ZrMnRh2 (P4/mmm) by PET-OMat-S (machine-learned potential) → modulus of rigidity (Hill average) 70.45 GPa, E_Hill 184.6 GPa, maximum zone-centre vibrational frequency of the computational cell 219.9 1/cm, Hill-averaged Poisson ratio 0.310, vL (polycrystal) 5.283 km s⁻¹, transverse acoustic velocity vT in polycrystalline form 2.772 km s⁻¹
Ru4PdGa5 (P4/mmm, #123) by PET-MAD-S 1.6 (machine-learned potential) → E_f -0.42 eV/atom
ScAgSn2Se4 (P1, #1) by GGA-PBEsol (remark: doubtful: the gap is so narrow that the bands may be inverted) → effective mass of electrons 0.75 mₑ
Nb2TiTaC4 (P3m1, #156) by GGA-PBEsol (remark: without LO-TO splitting) → highest optical phonon frequency at Γ 681 1/cm
Cd2ZnS2Se (P3m1, #156), at 4.5 GPa by GGA-PBEsol → lowest optical phonon frequency at Γ (imaginary shown as negative) 27.01 1/cm
PtNi3SiGe (P-6m2, #187) by GGA-PBEsol → volume 12.3 Å^3/atom
Mg2LaTaO6 (R-3), +1% uniaxial strain along [11-20] by GGA-PBEsol (remark: doubtful) → effective mass of electrons 1.02 mₑ
Ir7Al3 (C2/m, #12), +1% biaxial strain in the (010) plane by PET-OMat-S (machine-learned potential) → volume 14.4 Å^3/atom
Ti2WAl2 (C2/m), at 15 GPa by HSE → volume 14.6 Å^3/atom
C2H4S2 (Pna21, #33) by HSE06+D3 → volume 14.5 Å^3/atom
Cu3AuAg2Zn8 (Pm, #6), at 10 GPa by r²SCAN (remark: doubtful: the cell's symmetry or starting geometry may have kept it from a lower structure) → volume 13.3 Å^3/atom
AgScSeTe (R3m, #160) by DFT-LDA (remark: doubtful: the gap is so narrow that the bands may be inverted) → reciprocal of the direction-averaged inverse hole effective mass 0.183 mₑ
ScAgZnAl (F-43m, #216) by MACE-MPA-0 (machine-learned potential) → volume 17.2 Å^3/atom
PtVMoS6 (Cm, #8), at 4 GPa by DFT-LDA → DOS near EF (about ±0.2 eV) 0.321 states/eV per atom
Li2HAsS4 (P1), on the lattice of Li2HPS4 by HSE → computed band-gap energy 3.17 eV
Ir2ZnAl (P4/mmm, #123) by DFT-LDA → computed band-gap energy 0.00 eV
Zr4O2SbS (P-6m2, #187), +0.75% shear strain between [0001] and [1-100] by r²SCAN → computed band-gap energy 0.00 eV
W3VO8 (Pm, #6), on the lattice of Ti3VO8 by GGA-PBEsol → nearest-neighbor distance averaged over all atoms 1.860 Å, average distance from the W site to its 5 nearest neighbors 1.937 Å
KMnAs (P4/nmm) by TASK (remark: not the ground state) → DOS near EF (about ±0.2 eV) 0.512 states/eV per atom, electron spin polarization in an energy window around EF -28.03 %, largest on-site spin moment 3.831 μB [experiment: ordered moment = 4.03 μB (powder, for Mn, 14 K, neutron diffraction)]
Ga4N2AsSb (P3m1, #156) by MACE-MPA-0 (machine-learned potential) → volume 18.2 Å^3/atom
In4GaAs5 (R-3m) by MACE-MPA-0 (machine-learned potential) → E_f -0.04 eV/atom
CuTa2O6 (P-421m, #113) by SevenNet-l3i5 (machine-learned potential) → energy difference ΔE with respect to the P42/mnm ordered configuration 0.593 meV/atom
trirutile-type MgBi2O6, -1.5% uniaxial strain along [110] by GGA-PBEsol → volume 12.7 Å^3/atom
Cd2Hg3S5 (R3m, #160), +2.4% uniaxial strain along [1-100] by HSE → volume 26.0 Å^3/atom
In2Ga4AlP7 (R3m, #160) by PET-OMAD-S (machine-learned potential) → elastic tensor component C44 32.35 GPa, Hill-averaged Poisson ratio 0.282, theoretical Vickers hardness (Hv, empirical model) 5.645 GPa, vL (polycrystal) 5.466 km s⁻¹, transverse acoustic velocity vT in polycrystalline form 3.011 km s⁻¹, θD^el 358.5 K
Au5Si3 (P4/mmm, #123) by MACE-MPA-0 (machine-learned potential) → E_f 0.18 eV/atom
V2GaC MAX phase by GGA-PBEsol → volume 11.6 Å^3/atom
L12 AuCu3 (Pm-3m), +2.4% shear strain between [001] and [110] by r²SCAN → nearest-neighbor distance averaged over all atoms 2.620 Å, distance from copper to the closest atom in its first coordination shell 2.620 Å, longest center-to-vertex distance in the Cu coordination polyhedron 2.665 Å
PdSe2 (Pa-3, #205), at 2 GPa by SG4 → DOS near EF (about ±0.4 eV) 0.553 states/eV per atom
Mn2Fe5Pt (P4mm) by WC → magnetization M 1.94 Bohr magnetons per atom
Sc2AlSe (R3m, #160) by GGA-PBEsol → DOS near EF (about ±0.2 eV) 0.652 states/eV per atom, mean Fermi velocity ⟨vF⟩ 3.171 10⁵ m/s
monoclinic NiWO4, at 2 GPa by PET-OMat-S (machine-learned potential) → volume 11.1 Å^3/atom [experiment: NiWO4 (P2/c) at ambient pressure: volume = 10.65 Å³/atom (diffraction)]